Simulation summary

ordered In₀.₅Ga₀.₅S, two-dimensional (2D) nanosheet by PBE+D3 (remark: doubtful) => ionisation energy 6.21 eV
GaAl2Sb2As (Imm2), (100) surface, 10.7 Å film by DFT (PBE) => ionisation energy 4.89 eV
aluminum nitride, (10-10)-oriented surface, 5.4 Å film by HSE06@PBE => ionisation energy 6.55 eV; vs experiment: AlN (P63mc): ionisation energy = 9.5 eV (air-exposed epitaxial film, unchanged after sputter and anneal, synchrotron ARUPS)
SnPbO₂ (P4/nmm), two-dimensional (2D) nanosheet, 4 layers by rev-vdW-DF2 => ionisation energy 4.94 eV
Zn₃SO₂ (Cmc2₁), (110)-oriented surface, 10.4 Å film by PW91 => ionisation energy 6.48 eV
CdMnTe2 (P3m1), (11-20) surface, 6.8 Å film by DFT (PBE) (remark: not the ground state) => ionisation energy 4.82 eV
InAl2BP4 (P3m1), (11-20) surface, 5.6 Å film by r2SCAN meta-GGA => ionisation energy 5.25 eV
hafnia (P4₂/nmc), (100)-oriented surface, 16.0 Å film by DFT (PBE) => ionisation energy 5.47 eV
zinc-blende HgSe (F-43m), (110) surface, 11.1 Å film by DFT (PBE) => ionisation energy 5.31 eV; vs experiment: HgSe (F-43m): ionisation energy = 5.8 eV (photoelectric threshold)
rhombohedral molybdenum disulphide, two-dimensional (2D) nanosheet, 1 layer by HSE06@PBE => ionisation energy 6.03 eV; vs experiment: MoS2 (2H monolayer, P63/mmc): ionisation energy = 6.02 eV (monolayer, UPS)
germanium arsenide, two-dimensional (2D) nanosheet by vdW-DF-cx => ionisation energy 5.34 eV
BiSb₃Te₆ (Cm), two-dimensional (2D) nanosheet, 2 layers by HSEsol => ionisation energy 4.98 eV
ordered Ga₀.₅Al₀.₅N (P3m1), (11-20)-oriented surface, 6.3 Å film by HSE06@PBE => ionisation energy 6.72 eV
CdAs, slab model of the (010) surface, about 8 Å thick, with P for the outermost As by PBE+D4 => ionisation energy 4.58 eV
bismuth chloride, two-dimensional (2D) nanosheet by DFT (PBEsol) => ionisation energy 7.68 eV
Ga₂NP (R3m), (11-20)-oriented surface, 3.5 Å film by optB88-vdW => ionisation energy 5.92 eV
ordered Mg₀.₅Zn₀.₅O (R-3m), (11-20)-oriented surface, 4.6 Å film by PBE0@PBE => ionisation energy 6.13 eV
ordered Ge₀.₅Si₀.₅O₂ (P2₁/c), (001)-oriented surface, 9.4 Å film by DFT (PBEsol) => ionisation energy 7.18 eV
InGaNAs (P3m1), (11-20) surface, 3.7 Å film by RPBE+D3 => ionisation energy 4.90 eV
PbFCl-type lanthanum oxychloride, (100)-oriented surface, 4.1 Å film by DFT (PBE) => ionisation energy 6.82 eV
magnesium metavanadate (C2/m), (010)-oriented surface, 6.9 Å film by DFT (PBE) => ionisation energy 7.53 eV
boron nitride (Fmm2), two-dimensional (2D) nanosheet, 1 layer by rSCAN => ionisation energy 6.11 eV
TlGaSeTe (P4/mbm), (100) surface, 12.7 Å film by PW91 => ionisation energy 5.44 eV
GaAl₂N₃ (P-3m1), (11-20)-oriented surface, 5.8 Å film by DFT (PBEsol) => ionisation energy 4.66 eV
cubic SrF2 (Fm-3m), (311) surface, 8.8 Å film by DFT (PBEsol) => ionisation energy 6.16 eV; vs experiment: SrF2 (Fm-3m): ionisation energy = 10.96 eV (printed as work function, Fermi energy plus half the gap)
beta-Ge3N4 (P63/m), (0001) surface, 7.7 Å film by DFT (PBE) => ionisation energy 5.94 eV
Ga2AlAs3 (I-4m2), (100) surface, 4.1 Å film by LAK => ionisation energy 5.63 eV
ordered Sc₀.₅Al₀.₅N (P4/mmm), (110)-oriented surface, 8.6 Å film by DFT (PBE) => ionisation energy 3.67 eV
Sn3PtS2Se6, sheet by r2SCAN meta-GGA (remark: doubtful) => ionisation energy 6.23 eV
GaAlNAs (R3m), (11-20)-oriented surface, 3.5 Å film by PW91 => ionisation energy 5.49 eV
strontium chloride, slab model of the (010) surface, about 13 Å thick, with I for the outermost Cl by HSE06 hybrid DFT => ionisation energy 7.35 eV
SnGeBi₄Te₈ (C2/m), two-dimensional (2D) nanosheet, 1 layer by r²SCAN+rVV10 => ionisation energy 5.13 eV